Crystal  Symmetry  System  expt.  Theory  Remark  Result
Ca4SeS3  I-43m  -  -  r2SCAN+rVV10  -  magnetic moment 0.00 μ_B/atom
chromium arsenate (CrAsO₄)  I4₁md  -  -  PBE0  -  cell volume per atom 9.5 A^3/atom
CoCrF6  R-3  -  -  PBE  -  calculated energy gap 0.00 eV
SrAg₂ZrSe₄  I222  -  -  HSEsol  -  calculated minimum direct energy gap 1.23 eV; theoretical density 5.63 g/cc; decomposition energy (negative if stable) 129 meV per atom
LaAl(BO3)2  R-3  gap: HSE06, wavelength: 589, thickness: 500  -  r2SCAN with independent particles and HSE06's gap, where absorption reaches 1 per μm  by direct transitions alone, 0.08 eV above the indirect gap  photon energy at which the absorption coefficient reaches 1 μm⁻¹ 7.17 eV
La₆Sb₅Te₇  Pmm2  spin-unpolarized  -  r²SCAN  -  theoretical density 6.79 g/cc; cohesive energy Ec 4.41 eV per atom; electronic density of states at the Fermi level N(EF) 0.224 per eV per atom
ordered Mg₀.₆Cd₀.₄Te  C2  -  -  r2SCANh  -  cell volume per atom 34.2 A^3/atom
FeScO2(OH)2  Cc  -  -  r2SCAN+U  -  cell volume per atom 8.9 A^3/atom
LaCuZnP₂  P2₁/c  -  -  PBE  -  E_form -0.81 eV per atom
barium zirconium borate (BaZr(BO₃)₂)  R3̄c  -  -  HSE06  -  calculated minimum direct energy gap 6.15 eV; theoretical density 4.36 g/cc; decomposition energy (negative if stable) -26 meV per atom
Ta₃Ir  Pm3̄n  -  -  PBE  -  E_form -0.48 eV per atom
La₅Tl₃I  P6₃/mcm  -  -  PBE  -  E_form -0.54 eV per atom
K₃Ag₃P₂  R3̄m  -  -  HSE06  -  calculated minimum direct energy gap 1.92 eV; theoretical density 3.84 g/cc
antiperovskite MgCo₃C  -  -  -  r²SCAN  -  shear modulus of elasticity 107 GPa; E-modulus 269 GPa
BiTeCl  P63mc  -  band gap 0.77 eV (an absorption edge that doping may raise slightly, at 5 K, by infrared transmission, on thin flakes)  DD-RSH-CAM with spin-orbit coupling  -  calculated energy gap 1.02 eV
CrPt₃  P6₃/mmc  -  CrPt3 (Pm-3m): volume 14.52 Å³/atom (diffraction)  r²SCAN  -  cell volume per atom 14.9 A^3/atom
Li₂AgVS₄  P4̄2m  -  -  r²SCAN  -  E_form -1.01 eV per atom
Cs6Gd2I5Cl7  P1  -  -  PBE  -  theoretical density 3.18 g/cc; decomposition energy (negative if stable) 27 meV per atom; cohesive energy Ec 3.34 eV per atom
CaFe₂S₄  C2/c  -  -  r²SCAN  -  maximum local magnetic moment 3.31 μB; saturation magnetisation μ_0M_s 0.00 T; E(lowest non-FM order) − E(FM) -481.2 meV per magnetic atom
CuCrO(PO4)  C2/c  -  -  r²SCAN  -  theoretical density 4.36 g/cc; cohesive energy Ec 5.14 eV per atom
Rb₇V₂F₁₁  I4/mmm  -  -  r2SCAN+U  -  cell volume per atom 19.0 A^3/atom
ZrCo₂Ge₂  I4/mmm  -  -  r²SCAN  -  theoretical density 8.19 g/cc; cohesive energy Ec 4.99 eV per atom
Cs₂BeMn₂Te₄  P4₂/mcm  -  -  r2SCAN+rVV10  -  magnetic moment 0.00 μ_B/atom
CaBiO₂Br  I4mm  -  -  r2SCAN+rVV10  -  cell volume per atom 19.3 A^3/atom